DFT results

BaZn2AlSn (Fmm2) | optB88-vdW | density of states within about 0.4 eV of the Fermi level 0.348 states/eV per atom
InGa2AlSbAs3 (Amm2) | HSE06 | calculated band gap 0.33 eV
W2Ta (Cmcm) | PBEsol (remark: without LO-TO splitting) | top optical phonon 215 cm-1
ZnThN2 (Pmmn) | PBEsol | volume 15.1 Å³/atom
SrO₂ (Immm) | PBEsol | volume 14.9 Å³/atom; vs measured: SrO2 (I4/mmm): volume 13.76 Å³/atom (diffraction)
K₄TeSe (P4/mmm) | HISS+SOC (remark: without LO-TO splitting) | top optical phonon 148 cm-1
YAu₂ (I4/mmm) | PBEsol | resistivity from phonons at 300 K (in the basal plane) 11.09 μΩ cm | resistivity from phonons at 300 K (along c) 9.038 μΩ cm | electron-phonon coupling constant λ 0.203 | electrons' mean free path at 300 K 15.90 nm
BaCa4Te5 (C2/m), -4.5% biaxial strain in the (001) plane | PBEsol | lattice constant a 14.39 Å | lattice constant b 4.336 Å | lattice constant c 11.50 Å | density 4.967 g/cm³ | mean distance to the nearest neighbour 3.089 Å | shortest distance from Ba to its first shell of neighbours 3.290 Å
ZrZnGa (F-43m) | PBEsol | elastic Debye temperature 331.2 K
YVN₂ (P6₃/mmc) | AM05 | calculated band gap 0.00 eV
MgBeSi₂As₄ (I-4) | HISS | calculated smallest direct gap 2.059 eV | hole mass (harmonic mean over directions) 0.276 m_e
wurtzite ZnSe, -1% isotropic strain within the (11-20) plane | DD-RSH-CAM | calculated smallest direct gap 2.944 eV; vs measured: unstrained ZnSe (wurtzite, P63mc): band gap 2.83 eV
InGaPBi (Cc) | PBEsol | energy of formation -0.08 eV/atom
SP₂O₆F₂ (P-3) | PBEsol+D3(BJ) (remark: doubtful: it includes the strain energy of another functional's geometry) | energy of formation -1.76 eV/atom
Mg₂CdO₃ (P-3m1), -0.8% isotropic strain within the (10-10) plane | revM11 | calculated band gap 9.51 eV
LuNi2B2C (I4/mmm), +1.5% uniaxial strain along [001] | PBEsol | density of states within about 0.2 eV of the Fermi level 0.508 states/eV per atom | Drude plasma energy (mean over directions) 4.675 eV | Drude plasma energy (in the basal plane) 4.681 eV | Drude plasma energy (along c) 4.662 eV | resistivity times mean free path, ρλ (mean over directions) 9.670 10⁻¹⁶ Ω m² | resistivity times mean free path, ρλ (in the basal plane) 9.811 10⁻¹⁶ Ω m²; vs measured: unstrained LuNi2B2C (I4/mmm): plasma energy 4 eV (quoted from Bommeli et al. 1997), plasma energy 3.3 eV (in the basal plane, infrared reflectance)
ZrLiAg (P4/nmm) | HSE06 (remark: without LO-TO splitting) | top optical phonon 346 cm-1
MgNbVO₂F₈ (Cm), +1.2% strain applied along the [100] axis | r2SCAN+D3(BJ) (remark: without LO-TO splitting) | top optical phonon 1122 cm-1
TaOs₂In (Fm-3m) | OFR2 | energy of formation -0.12 eV/atom
Hf₆C (P-31m) | PBEsol | bulk modulus 125 GPa
KScS₂ (P-3m1) | HSE06 | bulk modulus 52 GPa
InAlPSb (R3m) | PBEsol | lowest optical phonon at the zone centre (negative if imaginary) 32.90 cm⁻¹
TiGe (Imm2), keeping the SnGe lattice | MS2 | calculated band gap 0.00 eV
CsAcSe₂ (P6₃/mmc), +0.8% isotropic strain within the (11-20) plane | PBEsol | volume 37.6 Å³/atom